We ran PET-MAD-S 1.6 (machine-learned potential) on tetragonal YPd2Si2 (space group I4/mmm) and found that its elastic stiffness c44 is 77.17 GPa, its ν_H is 0.308, its polycrystalline longitudinal elastic wave velocity v_l is 5.399 km s⁻¹, its transverse sound velocity v_t of the polycrystalline aggregate is 2.845 km s⁻¹ and its Debye characteristic temperature from elastic data is 368.8 K.
We ran PET-OMat-S (machine-learned potential) on trigonal ordered Ba0.5Ca0.5Si2 (space group P-3m1) and found that its elastic stiffness c44 is 45.17 GPa.
We ran SevenNet-l3i5 (machine-learned potential) on trigonal Ba3Zr2SnO9 (space group P-3m1) and found that its elastic stiffness c44 is 92.24 GPa, its ν_H is 0.252, its polycrystalline longitudinal elastic wave velocity v_l is 6.508 km s⁻¹, its transverse sound velocity v_t of the polycrystalline aggregate is 3.746 km s⁻¹ and its Debye characteristic temperature from elastic data is 500.7 K.
When trigonal ordered AlP0.5As0.5 (space group P3m1) is calculated with PET-OMAD-S (machine-learned potential), the elastic stiffness c44 is 31.17 GPa, the ν_H is 0.282, the Vickers hardness predicted by an empirical model is 5.703 GPa, the polycrystalline longitudinal elastic wave velocity v_l is 6.369 km s⁻¹, the transverse sound velocity v_t of the polycrystalline aggregate is 3.509 km s⁻¹ and the Debye characteristic temperature from elastic data is 417.8 K.
When tetragonal Hg3STe2 (space group I-4m2) is calculated with MACE-MPA-0 (machine-learned potential), the elastic stiffness c44 is 20.59 GPa, the ν_H is 0.331, the polycrystalline longitudinal elastic wave velocity v_l is 2.812 km s⁻¹, the transverse sound velocity v_t of the polycrystalline aggregate is 1.414 km s⁻¹ and the Debye characteristic temperature from elastic data is 146.3 K.
We ran PBEsol on B2 ScAg and found that its elastic stiffness c44 is 48.83 GPa, its ν_H is 0.325, its polycrystalline longitudinal elastic wave velocity v_l is 4.622 km s⁻¹, its transverse sound velocity v_t of the polycrystalline aggregate is 2.354 km s⁻¹ and its Debye characteristic temperature from elastic data is 292.3 K.
When BAlP2 (space group P-4m2) is calculated with MACE-MPA-0 (machine-learned potential), the elastic stiffness c44 is 56.02 GPa.
When cubic Si (space group Pm-3m) is calculated with PBEsol, the elastic stiffness c44 is 9.62 GPa and the ν_H is 0.386. In the lab, Si (Fd-3m) shows a Poisson's ratio of 0.27 (298 K).
We ran PET-OMAD-S (machine-learned potential) on tetragonal W3NbGeSi7 (space group I4mm) and found that its elastic stiffness c44 is 156.1 GPa.
We ran SevenNet-l3i5 (machine-learned potential) on tetragonal Mn3Co2Ni (space group P4/mmm) and found that its elastic stiffness c44 is 121.1 GPa.
We ran MACE-MPA-0 (machine-learned potential) on trigonal AlCu2GaO4 (space group P-3m1) and found that its elastic stiffness c44 is 35.17 GPa, its ν_H is 0.314, its polycrystalline longitudinal elastic wave velocity v_l is 6.562 km s⁻¹, its transverse sound velocity v_t of the polycrystalline aggregate is 3.418 km s⁻¹ and its Debye characteristic temperature from elastic data is 514.1 K.
We ran vdW-DF2 on Au and found that its elastic stiffness c44 is 25.53 GPa, its ν_H is 0.425, its polycrystalline longitudinal elastic wave velocity v_l is 2.826 km s⁻¹, its transverse sound velocity v_t of the polycrystalline aggregate is 1.018 km s⁻¹ and its Debye characteristic temperature from elastic data is 125.9 K. Experiment gives it a C44 of 42.4 GPa (cubic, 298 K), a Poisson's ratio of 0.42 (fcc, as drawn), a longitudinal speed of sound of 3.24 km/s (approximate), a transverse speed of sound of 1.2 km/s (polycrystal, 295 K) and a Debye temperature of 170 K (approximate).
We ran PET-OMat-S (machine-learned potential) on trigonal HfZrTaN3 (space group P3m1) and found that its elastic stiffness c44 is 170.8 GPa, its ν_H is 0.311, its polycrystalline longitudinal elastic wave velocity v_l is 5.979 km s⁻¹, its transverse sound velocity v_t of the polycrystalline aggregate is 3.128 km s⁻¹ and its Debye characteristic temperature from elastic data is 461.7 K.
When Y2InN3 (space group P-3m1) (on the lattice of Sc2InN3) is calculated with PET-MAD-S 1.6 (machine-learned potential), the elastic stiffness c44 is 173.0 GPa, the ν_H is 0.287, the polycrystalline longitudinal elastic wave velocity v_l is 8.186 km s⁻¹, the transverse sound velocity v_t of the polycrystalline aggregate is 4.474 km s⁻¹ and the Debye characteristic temperature from elastic data is 654.4 K.
We ran PET-OMat-S (machine-learned potential) on rhombohedral ordered Ge0.8Si0.2 (space group R-3m) and found that its elastic stiffness c44 is 41.53 GPa, its ν_H is 0.197, its Vickers hardness predicted by an empirical model is 7.029 GPa, its polycrystalline longitudinal elastic wave velocity v_l is 5.186 km s⁻¹, its transverse sound velocity v_t of the polycrystalline aggregate is 3.187 km s⁻¹ and its Debye characteristic temperature from elastic data is 367.7 K.
We ran PBE on YCu (space group Pm-3m) and found that its elastic stiffness c44 is 36.18 GPa, its ν_H is 0.281, its polycrystalline longitudinal elastic wave velocity v_l is 4.405 km s⁻¹, its transverse sound velocity v_t of the polycrystalline aggregate is 2.433 km s⁻¹ and its Debye characteristic temperature from elastic data is 291.7 K. In experiments on it, the C44 is 32.3 GPa (300 K, experiment quoted from Morris et al. 2004) and the Poisson's ratio is 0.3 (from measured elastic constants). In experiments on YCu (Pnma), the Debye temperature is 260 K (calorimetric, calorimetry 2-80 K).